r2SCAN+rVV10 run on Zr2Sn in I4/mmm, tetragonal finished: volume = 22 Å³ per atom
r2SCAN meta-GGA run on Hf2Sn2O in P-3m1, trigonal finished: formation energy = -0.9 eV per atom
DFT (PBEsol) run on Ti3N4 in R-3m, rhombohedral finished: shear modulus (Hill average) = 70.93 GPa, Young's modulus (Hill average) = 193.3 GPa, elastic constant C11 = 401.6 GPa, elastic constant C12 = 210.4 GPa, elastic constant C13 = 151.4 GPa, elastic constant C33 = 315.6 GPa
DFT (PBEsol) run on Be2SnSiAs4 in I-4, tetragonal finished: electron effective mass = 0.29 electron masses
r2SCAN+D3(BJ) run on MgCdZn2S4 in I-42m, tetragonal, [110] axis strained by +1.5%, remaining dimensions unchanged finished: mean electronic relative permittivity = 4.973, long-wavelength refractive index (mean over directions) = 2.230
DFT (PBEsol) run on BaBe2P2 in I4/mmm finished: shear modulus (Hill average) = 51.37 GPa, Young's modulus (Hill average) = 124.5 GPa, elastic constant C11 = 162.7 GPa, elastic constant C12 = 18.36 GPa, elastic constant C13 = 41.66 GPa, elastic constant C33 = 120.8 GPa
DFT (PBEsol) run on TiCuAl2 in R3m, rhombohedral finished: lowest optical phonon at the zone centre (negative if imaginary) = 109.7 cm⁻¹, resistivity from phonons at 300 K (in the basal plane) = 14.27 μΩ cm, resistivity from phonons at 300 K (along c) = 86.91 μΩ cm, electron-phonon coupling constant λ = 0.253, electrons' mean free path at 300 K = 9.558 nm
r2SCAN-L run on Cs5HF4 in C2/m, monoclinic finished: volume = 28 Å³ per atom
HSE06 hybrid DFT run on Mn2Fe2PdNi in P2/m, monoclinic finished: volume = 14 Å³ per atom
DFT (PBEsol) run on LuNi2B2C in I4/mmm finished: resistivity from phonons at 300 K (in the basal plane) = 38.51 μΩ cm, resistivity from phonons at 300 K (along c) = 40.40 μΩ cm, electron-phonon coupling constant λ = 0.908, electrons' mean free path at 300 K = 3.237 nm; vs measured: resistivity 46.8 μΩ cm (single crystal, in the basal plane, 295 K, in-plane resistivity), resistivity 36 μΩ cm (single crystal, 300 K, dc transport), electron–phonon coupling constant 1.14 (single crystal, by McMillan's formula, from Tc and the Debye temperature)
DFT (PBEsol) run on Sr2Ni4SiGe3 in Amm2, orthorhombic finished: volume = 17 Å³ per atom
HLE17 run on ScInAl2N4 in C2/m, monoclinic finished: hole mass (harmonic mean over directions) = 0.550 m_e